Computed values

r2SCAN+SOC gives Pd2Ni3In2 [C2/m] (+1.5% shear strain between [100] and [010]) a computed band gap of 0.00 eV.
In experiments on AgGaP2Se6 (β, trigonal), the band gap is 1.91 eV. r2SCANh gives AgGaP2Se6 [P-31c] a computed band gap of 1.48 eV.
HSE gives KTiTe2 [R3m] a computed band gap of 1.36 eV.
HSEsol gives W2Zr2Se3Te5 [P3m1] a computed band gap of 0.00 eV.
GGA-PBEsol predicts that WGeO4 [Pnna] (-1% biaxial strain in the (001) plane) (remark: doubtful: the cell may not be fully relaxed) has a computed band gap of 1.23 eV.
HSE predicts that Zn4SeSTe2 [Fmm2] has a computed band gap of 1.93 eV.
DFT-LDA predicts that TiV2Cr [Immm] has a computed band gap of 0.00 eV.
HSE06+D3 predicts that C4H8N2O2Te [P-1] has a computed band gap of 2.95 eV.
MS0 gives ZnY2SiN4 [I-42m] (on the lattice of ZnY2GeN4) a computed band gap of 1.01 eV.
PBEsol+DMFT gives Fe3Ni5 [R-3m] (at 7.5 GPa) a computed band gap of 0.00 eV.
Measurements on PdCu (Pm-3m) find a band gap of 0 eV (metallic, no gap). DFT-LDA predicts that B2 PdCu has a computed band gap of 0.00 eV.
vdW-DF-C09 predicts that RuSi2 [Pnnm] (on the lattice of CoSi2) has a computed band gap of 0.00 eV.
r²SCAN predicts that TaNbW2Co8 [P3m1] (-4.5% uniaxial strain along [1-100]) has a computed band gap of 0.00 eV.
GGA-PBEsol predicts that UCoP2 [P4/nmm] (+2% uniaxial strain along [001]) has a computed band gap of 0.00 eV.
GGA-PBEsol predicts that V4Pd5Pt3 [C2] (+4.5% biaxial strain in the (001) plane) has a computed band gap of 0.00 eV.
r²SCAN gives Au2CdSiS2Se2 [C2] a computed band gap of 1.21 eV.
DD-RSH-CAM predicts that GaAlPAs [Pmm2] (+2.25% biaxial strain in the (100) plane) has a computed band gap of 1.71 eV.
evGW@r2SCAN predicts that ZrGa2F8 [C2/m] (on the lattice of TiGa2F8) has a computed band gap of 8.50 eV.
SOGGA11 predicts that Hg2Cd3Se4Te [Imm2] (+2% biaxial strain in the (100) plane, other dimensions held) has a computed band gap of 0.65 eV.
Experiment gives SnS2 (P63mc) a band gap of 2.22 eV (4-layer polytype, optical absorption). TASK gives 4H-stannic sulfide [P6_3mc] a computed band gap of 2.06 eV.
GGA-PBEsol predicts that ZrNbGe [I4/mmm] has a computed band gap of 0.00 eV.
r2SCAN+rVV10 gives NbWPt2Te8 [Pmm2] a computed band gap of 0.00 eV.
PBEsol+DMFT predicts that MnNi2 [P2_1/m] has a computed band gap of 0.00 eV.
HSE03 predicts that layered LiCrO2 [R-3m] (remark: not the ground state) has a computed band gap of 3.80 eV.
PBEsol+DMFT gives FeAl12 [Im-3] a computed band gap of 0.00 eV.
LDA (VWN) gives PdSnF6 [R-3m] a computed band gap of 0.80 eV.
HSE gives Ca2PdGa3Al4 [P-4m2] a computed band gap of 0.00 eV.
HSE predicts that Ta2SnO6 [C2/c] (+1% uniaxial strain along [010]) has a computed band gap of 3.14 eV.
DFT-LDA gives Sr2LuInTe4 [P2/m] (on the lattice of Sr2LaInTe4) a computed band gap of 0.24 eV.
r²SCAN predicts that Cs5AuO2Se [P4/mmm] (on the lattice of Cs5AuO2Te) has a computed band gap of 1.41 eV.
GGA-PBEsol predicts that TaCo4Si5 [P4/mmm] has a computed band gap of 0.00 eV.
LAK gives Mo3Cr2 [P4/mmm] (-1.2% uniaxial strain along [001]) a computed band gap of 0.00 eV.